formula	symmetry	system	experiment	functional	remark	V/N [Å³ per atom]
CuPt-ordered InAlP2	R3m	-1% biaxial strain in the (0001) plane	-	r2SCAN meta-GGA	-	23
MgCu<sub>2</sub>SnOSe<sub>3</sub>	No. 8	-	-	DFT (PBEsol)	-	20
Mo<sub>4</sub>IrPt<sub>3</sub>	No. 38	-	-	PET-OMat-S (machine-learned potential)	-	15
LiScAuAl	F-43m	-	-	DFT (PBEsol)	-	16
Mn<sub>2</sub>FeGe<sub>3</sub>	No. 65	-	-	HSE06 hybrid DFT	doubtful	17
ordered RuGa<sub>0.5</sub>Al<sub>0.5</sub>	No. 123	-	-	r2SCAN+rVV10	-	13
LaOsSi<sub>3</sub>	No. 107	(001) biaxial strain, ε = -3%	-	DFT (PBEsol)	-	17
AlInPBi	No. 25	-	-	r2SCAN meta-GGA	-	28
Ru<sub>2</sub>Co<sub>2</sub>Ni	No. 10	(001) biaxial strain, ε = -1%	-	DFT (PBEsol)	-	12
ordered Cs<sub>0.5</sub>Rb<sub>0.5</sub>Cd<sub>0.5</sub>Zn<sub>0.5</sub>F<sub>3</sub>	No. 216	-	-	DFT (PBEsol)	-	16
FeSi2	P4/mmm	+1% uniaxial strain along [001]	unstrained FeSi2 (P4/mmm): volume = 12.88 Å³/atom (diffraction)	HSEsol	-	12
Ni<sub>2</sub>SnSb	No. 187	-	-	r2SCAN meta-GGA	-	17
Co<sub>2</sub>CrSe<sub>4</sub>	No. 111	-	-	r2SCAN+rVV10	doubtful	22
Li2HgSnSeTe3	Cm	+1.6% uniaxial strain along [010]	-	r2SCAN meta-GGA	-	31
IrRhHgGa	No. 216	-	-	PET-OMAD-S (machine-learned potential)	-	15
In<sub>5</sub>AlP<sub>4</sub>Sb<sub>2</sub>	No. 156	uniaxially strained by +1.5% along [1-100]	-	GAM	-	29